[PBE] InGaP2 (P3m1), at 6 GPa: volume = 21.9 Å³ per atom
[rigid-ion Morse (force field)] Ca₄ZnO₅ (I4/mmm): volume = 12.9 Å³ per atom
[LDA] ScInSi2O7 (C2), +3% uniaxial strain along [010]: volume = 11.6 Å³ per atom
[PET-OMat-S (machine-learned potential)] ZnS (P63/mmc): volume = 16.9 Å³ per atom [expt.: ZnS (P63mc): volume 19.81 Å³/atom (diffraction)]
[PBE] TbIrCoP₂ (P3₂21): volume = 16.5 Å³ per atom
[MACE-MPA-0 (machine-learned potential)] Na₂Zn₃Te₄ (P-43m), +1% biaxial strain in the (111) plane: volume = 31.8 Å³ per atom
[MACE-MPA-0 (machine-learned potential)] Li₂TaNbO₆ (R3), at 4 GPa: volume = 10.6 Å³ per atom
[PBEsol] Ge6SiC5 (Cm): volume = 13.2 Å³ per atom
[PBEsol] Mo₂WN₃ (Cmc2₁): volume = 9.8 Å³ per atom
[r2SCAN] Si4C3Ge (Amm2), +1% uniaxial strain along [001]: volume = 12.7 Å³ per atom
[PBE+D3(BJ)] InNbS₄ (P-6m2), +2% uniaxial strain along [11-20]: volume = 20.1 Å³ per atom
[PET-MAD-S 1.6 (machine-learned potential)] TaNb₂W₄Al (P4/mmm), +1.2% biaxial strain in the (110) plane: volume = 16.7 Å³ per atom
[PBEsol] TaO₂Cl (P4/mmm): volume = 18.4 Å³ per atom
[PET-OMAD-S (machine-learned potential)] ordered Ge₀.₅Si₄.₅C (Cm), +1.5% biaxial strain in the (010) plane: volume = 16.8 Å³ per atom
[BLYP] NiAuSn₂ (P-3m1): volume = 21.8 Å³ per atom
[PBEsol] Sn₂GeSi₃N₈ (Pm): volume = 12.6 Å³ per atom
[GFN1-xTB (tight binding)] Ga3AlAs3Sb (Cm): volume = 24.5 Å³ per atom
[PBE] CuInTe₂ (C2/m), -0.5% biaxial strain in the (100) plane: volume = 25.1 Å³ per atom [expt.: unstrained CuInTe2 (I-42d): volume 29.33 Å³/atom (diffraction)]
[PBE+D3(BJ)] Bi₂Sb₂Se₃Te₃ (R3m), -1% biaxial strain in the (0001) plane: volume = 29.5 Å³ per atom
[PBEsol] CoAuIn5Sn (P4mm), at 1.5 GPa: volume = 20.9 Å³ per atom
[WC] zinc-blende GaAs (F-43m): volume = 22.7 Å³ per atom [expt.: volume 22.59 Å³/atom (diffraction)]
[PBE] HfTaSi₂ (R-3m): volume = 18.1 Å³ per atom
[PBE] Ta₂O₅ (Pmmn), -1.5% biaxial strain in the (100) plane: volume = 13.9 Å³ per atom [expt.: unstrained Ta2O5 (Pmmm): volume 12.73 Å³/atom (diffraction)]
[PET-MAD-S 1.6 (machine-learned potential)] Sr₄AlVO₈ (C2/m): volume = 12.9 Å³ per atom
[PBE] Lu2Cr4Si3P2 (Ibam): volume = 14.1 Å³ per atom
[LDA] TaVS5 (Pm), at 12 GPa: volume = 15.1 Å³ per atom
[RPBE] TlScS₂ (P6₃/mmc), +1% biaxial strain in the (0001) plane: volume = 24.9 Å³ per atom
[PBE] LaAl₂Ge₂ (P-3m1), -0.75% biaxial strain in the (0001) plane: volume = 22.8 Å³ per atom [expt.: unstrained LaAl2Ge2 (P-3m1): volume 22.43 Å³/atom (diffraction)]
[PET-OMat-S (machine-learned potential)] FeCoSi₄ (R-3m), at 5 GPa: volume = 12.6 Å³ per atom
[RPBE] TiMoSi (P-62m): volume = 15.4 Å³ per atom
[PBEsol] K₂BiNbO₆ (P4/mmm): volume = 13.7 Å³ per atom
[PET-MAD-S 1.6 (machine-learned potential)] Hf₃Ru₂ (P6₃/m): volume = 19.5 Å³ per atom